Crystal	Space group	Case	Theory	Remark	Result	expt.
Li2O2Pd	Immm	(010)-oriented surface, film 3.8 angstroms in thickness	PBE	-	average nearest-neighbor distance 1.936 angstrom; slab thickness between the outermost nuclei 1.861 angstrom; minimum atomic pair distance r_min 1.906 angstrom	-
MgO2Zn	R-3m	nitrogen substituting for oxygen (N_{O}), +2.4% biaxial strain in the (0001) plane (cubic {111}), 1 in 14 substituted	WC	-	calculated largest energy gap near the Fermi level 1.767 eV; calculated energy of the lowest unoccupied state relative to the highest occupied state 0.065 eV	MgO2Zn (alloy, P63mc): band gap = 4.5 eV (film)
Ba2LuNbO6	Fm-3m	neutral O vacancy, 30-atom cell	LAK	doubtful	net μ_spin per cell 0.164 Bohr magnetons; largest on-site spin moment 0.033 Bohr magnetons	-
S4SnTi	P-3m1	arsenic substituting for sulfur (As_{S}) (next to 3 Ti), doped with 6.25% arsenic	MS2	doubtful: the moment doesn't fit the electron count, so bands are partly filled on this k-mesh	net μ_spin per cell 0.555 Bohr magnetons; largest on-site spin moment 0.112 Bohr magnetons	-
SiSn	Pmma	(001)-oriented surface, slab thickness 18.3 Å, H-passivated	r²SCAN	-	γ (relative to bulk and molecular H2) 0.928 J/m²	-
rocksalt ClK	Fm-3m	-	PBE	-	⟨ε_∞⟩ 2.292; polarization-averaged long-wavelength refractive index 1.514; extraordinary minus ordinary refractive index 0.000	electronic permittivity = 2.1 (NaCl type, infrared reflectivity oscillator fit), refractive index = 1.4904 (sylvine, at 589.3 nm, 298 K)
Al3IrPt	P3m1	(11-20)-oriented surface, film 4.2 angstroms in thickness	WC	-	work function φ 4.76 eV	-
AsGaIn2Sb2	P3m1	tin substituting for antimony (Sn_{Sb}) (next to 1 Ga and 3 In), 1 out of 8	r²SCAN	-	calculated energy of the lowest unoccupied state relative to the highest occupied state 0.000 eV	-
GeI2Y2	R-3m	-	r²SCAN0	-	calculated minimum vertical band gap 1.851 eV	-
CdTiCl6	-	Hf substituting for Ti in a sheet, 1 in 4	PBEsol	-	electron affinity (EA) 5.72 eV	-
HfSe2	-	sheet	PBE	-	VBM depth below vacuum 5.57 eV	-
P4Sr3	Fdd2	(010)-oriented surface, film 4.3 angstroms in thickness	PBEsol	-	calculated minimum vertical band gap 1.367 eV	-
F6LiP	R-3	arsenic substituting for phosphorus (As_{P}), 1 out of 4	PBEsol	doubtful: two programs disagree under PBEsol	substitution energy E_sub 3.08 eV	-
Ge2Pt3	Cmcm	bismuth substituting for germanium (Bi_{Ge}) (7-fold site), doped with 25% bismuth	PBEsol	doubtful	cell parameter a 3.473 angstrom	-
MoSe4Ta	P-3m1	iodine substituting for selenium (I_{Se}) (site 2 of 4), 1 out of 24	PBE	-	N(E) within ~0.4 eV of E_F 0.315 states/eV per atom	-
LaTi2BiO6	Pmm2	-	MACE-MPA-0 (machine-learned potential)	-	maximum phonon frequency at Γ (simulation cell) 684.6 cm⁻¹	-
zincblende GaSb	F-43m	cadmium substituting for gallium (Cd_{Ga}), doped with 12.5% cadmium	PBE	doubtful	net μ_spin per cell 0.000 Bohr magnetons; largest on-site spin moment 0.000 Bohr magnetons	-
Ge3N8Si3	R3	neutral vacant nitrogen site (Va_{N}) (next to 2 Ge and 1 Si), 28-atom simulation cell, with respect to the elemental phases	PBE	doubtful	E_form 3.06 eV	-
CaMgCdS3	P-62m	-	PBE	-	atomic volume 23.1 Å3/atom	-
ORbTl	P4/nmm	phosphorus substituting for oxygen (P_{O}), 1 out of 8	PBE+D4	-	largest on-site spin moment 0.477 Bohr magnetons	-
delafossite AgAlO2	R-3m	(11-20) surface, 5.8 Å film	SevenNet-l3i5 (machine-learned potential)	-	surface energy γ 0.96 J/m²	-
AlAs2In3P2	Cm	-	PET-OMAD-S (machine-learned potential)	-	atomic volume 25.3 Å3/atom	-
AuPt	P-6m2	(11-20)-oriented surface, film 4.2 angstroms in thickness	LDA	-	surface energy γ 2.33 J/m²	-
cubic spinel Ge3N4	-	carbon substituting for nitrogen (C_{N}), doped with 6.25% carbon	PBE	-	calculated largest energy gap near the Fermi level 1.216 eV; calculated energy of the lowest unoccupied state relative to the highest occupied state 0.000 eV	-